First-principles data

Q: What does B3LYP give for Ag7P3PbS12 (space group P21/c) (remark: it relaxed far from the starting structure)?
A: The calculated band gap Eg is 3.08 eV.
When Ag7P3PbS12 (monoclinic) is measured, the band gap is 2.09 eV.

Task: estimate the PBE0 result for Br3CsMn (space group P63/mmc).
Answer: G_iso 4.06 GPa, isotropic Young's modulus 10.9 GPa, ν_iso 0.349, stiffness matrix element C11 21.6 GPa, stiffness matrix element C12 7.5 GPa and stiffness matrix element C13 4.0 GPa

Task: estimate the RPBE result for red bronze KMo3O9 (space group C2/m).
Answer: a-axis lattice constant 23.205 Å, cell length b 7.677 Å, cell length c 6.378 Å and unit cell parameter beta 87.30 deg

Q: What does B3LYP give for SrMn2As2 (space group P-3m1)?
A: The a-axis lattice constant is 4.389 Å and the cell length c is 7.398 Å.
As measured, it has a = 4.296, c = 7.3 Å (trigonal CaAl2Si2-type, 300 K, hexagonal setting, powder XRD Rietveld).

Q: What does LAK give for cementite (CFe3)?
A: The a-axis lattice constant is 5.302 Å, the cell length b is 6.553 Å and the cell length c is 4.766 Å.
Experimentally, it has a = 5.085, b = 6.737, c = 4.514 Å (40 K, diffraction, on the paper's own axes).

Task: estimate the PBE0 result for CaGeO3 perovskite (space group Pnma).
Answer: calculated minimum direct energy gap 4.71 eV

Task: estimate the revPBE result for C2CeNi (space group Amm2).
Answer: ΔHf -0.22 eV/atom

Q: What does r²SCANh give for KTP-type AsO5RbTi (remark: of the electrons alone, at long wavelengths)?
A: The refraction index is 1.83 and the birefringence Δn is 0.0916.
Measurements on it find a refractive index of 1.9643 (single crystal, at 486.13 nm, greatest principal value, 293 K) and a size of the birefringence of 0.0782 (at 1064 nm).

Task: estimate the optB86b-vdW result for CGeV2 MAX phase.
Answer: ΔHf -0.55 eV/atom

Task: estimate the LDA result for layered LiO2V.
Answer: V/N 7.9 Å^3/atom

Q: What does B3LYP give for AsClHg3S4 (space group P63mc) (remark: it relaxed far from the starting structure)?
A: The calculated band gap Eg is 2.81 eV.
When it is measured, the optical gap is 2.41 eV (taken as an indirect gap, at room temperature, from a Tauc plot of absorption, on a single crystal).

Q: What does RPBE give for Cs2MgSn3Se8 (space group P212121) (remark: it relaxed far from the starting structure)?
A: The ΔHf is -0.76 eV/atom.

Task: estimate the PBE result for Al2Li3 (space group R-3m).
Answer: a-axis lattice constant 4.454 Å and cell length c 14.094 Å
As measured, it has a = 4.508, c = 14.259 Å.

Q: What does MS2 give for MnNi (space group P4/mmm)?
A: The m_spin(Mn) is 3.38 μB and the m_spin(Ni) is 0.00 μB.
In experiments on MnNi (CuAu type, P4/mmm), the ordered moment is 3.8 μB (for Mn, 0 K).

Q: What does PBE give for Ta (space group Im-3m)?
A: The V/N is 18.3 Å^3/atom.
When it is measured, the volume is 18.06 Å³/atom (diffraction).

Q: What does optB88-vdW give for orthorhombic GePd?
A: The a-axis lattice constant is 5.874 Å, the cell length b is 3.579 Å and the cell length c is 6.336 Å.
When it is measured, a = 5.8, b = 3.5 Å (powder, X-ray diffraction, on the paper's own axes).